{"formula": "Hf5N5O2", "sg": "#12", "case": "Ti-on-Hf substitution (next to 4 N and 2 O), substituted fraction x = 1/15", "xc": "PBE", "density of states N(E) averaged over approximately E_F ± 0.4 eV [states/eV per atom]": 0.117}
{"formula": "YC2", "sg": "#71", "case": "Ti-on-Y substitution, biaxial ε_∥ = +1% on (100), doping level 1/8", "xc": "PBE", "density of states N(E) averaged over approximately E_F ± 0.4 eV [states/eV per atom]": 0.313}
{"formula": "GaAlNAs", "sg": "#156", "case": "neutral Al-on-Ga antisite, simulation box of 36 atoms", "xc": "PBEsol", "density of states N(E) averaged over approximately E_F ± 0.4 eV [states/eV per atom]": 0.111}
{"formula": "CoNiCuAl3", "sg": "#5", "case": "Pt-on-Ni substitution, substituted fraction x = 1/4", "xc": "PBEsol", "density of states N(E) averaged over approximately E_F ± 0.4 eV [states/eV per atom]": 0.417}
{"formula": "CoTi", "sg": "Pm-3m", "xc": "PBEsol", "density of states N(E) averaged over approximately E_F ± 0.4 eV [states/eV per atom]": 1.090, "degree of spin polarisation around E_F [%]": 12.42, "polycrystalline shear modulus in the Voigt-Reuss-Hill approximation [GPa]": 52.55, "Young's modulus E in the Hill approximation [GPa]": 143.6, "elastic stiffness constant C11 [GPa]": 229.3, "elastic stiffness constant C12 [GPa]": 153.9, "measured": "shear modulus 54 GPa, Young's modulus 143 GPa, C11 203 GPa (rectangular parallelepiped resonance), C12 129 GPa (rectangular parallelepiped resonance)"}
{"formula": "Zr3C2", "sg": "#167", "case": "Hf-on-Zr substitution, doped with 8.33% hafnium", "xc": "PBEsol", "density of states N(E) averaged over approximately E_F ± 0.4 eV [states/eV per atom]": 0.600}
{"formula": "CoPtSi2", "sg": "Pmc21", "case": "Mn substituting for Co, 1 in 8", "xc": "PBE", "density of states N(E) averaged over approximately E_F ± 0.4 eV [states/eV per atom]": 0.302, "degree of spin polarisation around E_F [%]": -10.04, "total magnetization of the cell [μ_B]": 1.065, "largest local magnetic moment (spin contribution) [μ_B]": 0.984}
{"formula": "NbMoS2Se2", "sg": "P-6m2", "case": "neutral Mo vacancy, 24-atom cell", "xc": "rev-vdW-DF2", "density of states N(E) averaged over approximately E_F ± 0.4 eV [states/eV per atom]": 0.711}
{"formula": "LiTiO2", "sg": "#123", "case": "N-on-O substitution (next to 4 Li and 2 Ti), substituted fraction x = 1/16", "xc": "PBE", "density of states N(E) averaged over approximately E_F ± 0.4 eV [states/eV per atom]": 0.270}
{"formula": "Ti2TaNi6Pt3", "sg": "Pmm2", "case": "Cu substituting for Ni (site 6 of 6), 16.7% Cu", "xc": "PBEsol", "density of states N(E) averaged over approximately E_F ± 0.4 eV [states/eV per atom]": 0.792}
{"formula": "HfTa2C3", "sg": "#71", "case": "B-on-C substitution (site 1 of 2), biaxially strained by -1.5% in the (001) plane ({110} in cubic notation), substituted fraction 1/15", "xc": "PBE", "density of states N(E) averaged over approximately E_F ± 0.4 eV [states/eV per atom]": 0.261}
{"formula": "GeSSe", "sg": "P-3m1", "case": "In substituting for Ge (next to 6 Se), 4.17% In", "xc": "r2SCAN+D3(BJ)", "density of states N(E) averaged over approximately E_F ± 0.4 eV [states/eV per atom]": 0.174}
{"formula": "ScVBr6", "sg": "#162", "case": "Mg-on-Sc substitution, substituted fraction x = 1/6", "xc": "LDA", "remark": "doubtful", "density of states N(E) averaged over approximately E_F ± 0.4 eV [states/eV per atom]": 0.458, "degree of spin polarisation around E_F [%]": 97.86}
{"formula": "SnSi5C4Ge2", "sg": "#156", "xc": "PBE", "density of states N(E) averaged over approximately E_F ± 0.4 eV [states/eV per atom]": 0.172}
{"formula": "LiAgNb2Te6", "sg": "#12", "xc": "PBEsol", "density of states N(E) averaged over approximately E_F ± 0.4 eV [states/eV per atom]": 0.278}
{"formula": "A15 Mo3Si", "case": "Bi-on-Si substitution, substituted fraction x = 1/8", "xc": "PBEsol", "density of states N(E) averaged over approximately E_F ± 0.4 eV [states/eV per atom]": 0.520}
{"formula": "CoNiB2", "sg": "#38", "case": "neutral missing Ni atom, simulation box of 24 atoms", "xc": "PBEsol", "density of states N(E) averaged over approximately E_F ± 0.4 eV [states/eV per atom]": 0.500}
{"formula": "NiAs-type NiBi", "sg": "#194", "case": "Sb-on-Bi substitution, doped with 6.25% antimony", "xc": "PBEsol", "density of states N(E) averaged over approximately E_F ± 0.4 eV [states/eV per atom]": 0.614}
{"formula": "NbWS4", "sg": "#187", "case": "Cl-on-S substitution (next to 3 W), substituted fraction x = 1/16", "xc": "PBE", "density of states N(E) averaged over approximately E_F ± 0.4 eV [states/eV per atom]": 0.384}
{"formula": "MoN", "sg": "#159", "case": "neutral missing Mo atom (site 2 of 2), simulation box of 48 atoms", "xc": "LDA", "density of states N(E) averaged over approximately E_F ± 0.4 eV [states/eV per atom]": 0.427}
{"formula": "Ba2Mg4Pb3Sb", "sg": "#115", "xc": "PW91", "density of states N(E) averaged over approximately E_F ± 0.4 eV [states/eV per atom]": 0.225}
{"formula": "NaBa3N", "sg": "P63/mmc", "case": "C substituting for N, 1 in 6", "xc": "PBEsol", "density of states N(E) averaged over approximately E_F ± 0.4 eV [states/eV per atom]": 0.757}
{"formula": "HfMoZrTi2N5", "sg": "#8", "xc": "PBEsol", "density of states N(E) averaged over approximately E_F ± 0.4 eV [states/eV per atom]": 0.401}
{"formula": "Ga3AsSb2", "sg": "#156", "xc": "PBE", "remark": "doubtful", "density of states N(E) averaged over approximately E_F ± 0.4 eV [states/eV per atom]": 0.058}
{"formula": "rock-salt SnP", "sg": "Fm-3m", "case": "neutral P vacancy, 32-atom cell", "xc": "r2SCAN", "remark": "doubtful", "density of states N(E) averaged over approximately E_F ± 0.4 eV [states/eV per atom]": 0.361}
{"formula": "CuSn3O4", "sg": "#99", "case": "Al-on-Sn substitution (site 3 of 3), doped with 16.7% aluminum", "xc": "r2SCAN", "density of states N(E) averaged over approximately E_F ± 0.4 eV [states/eV per atom]": 0.092}
{"formula": "V3Co", "sg": "Pm-3n", "case": "Ga substituting for Co, 25% Ga", "xc": "PBE", "density of states N(E) averaged over approximately E_F ± 0.4 eV [states/eV per atom]": 1.128}
{"formula": "Ni2AlO4", "sg": "#141", "case": "Cr-on-Ni substitution, substituted fraction x = 1/8", "xc": "PBE", "remark": "not the ground state; doubtful", "density of states N(E) averaged over approximately E_F ± 0.4 eV [states/eV per atom]": 0.440, "degree of spin polarisation around E_F [%]": 8.98, "largest local magnetic moment (spin contribution) [μ_B]": 2.167}
{"formula": "W2MoSi6", "sg": "#69", "xc": "LDA", "density of states N(E) averaged over approximately E_F ± 0.4 eV [states/eV per atom]": 0.124}
{"formula": "LaRu2Al2B", "sg": "#123", "case": "Cu-on-Ru substitution, substituted fraction x = 1/8", "xc": "PBE", "density of states N(E) averaged over approximately E_F ± 0.4 eV [states/eV per atom]": 0.477}
{"formula": "Zr3WRu2Si3", "sg": "Amm2", "case": "Hf substituting for Zr (site 1 of 2), 16.7% Hf", "xc": "PBEsol", "density of states N(E) averaged over approximately E_F ± 0.4 eV [states/eV per atom]": 0.380}
{"formula": "Pt3Fe", "sg": "P4/mmm", "case": "neutral Pt vacancy (site 2 of 2), 32-atom cell", "xc": "PBE", "density of states N(E) averaged over approximately E_F ± 0.4 eV [states/eV per atom]": 0.973, "total magnetization of the cell [μ_B]": 0.017, "largest local magnetic moment (spin contribution) [μ_B]": 3.348}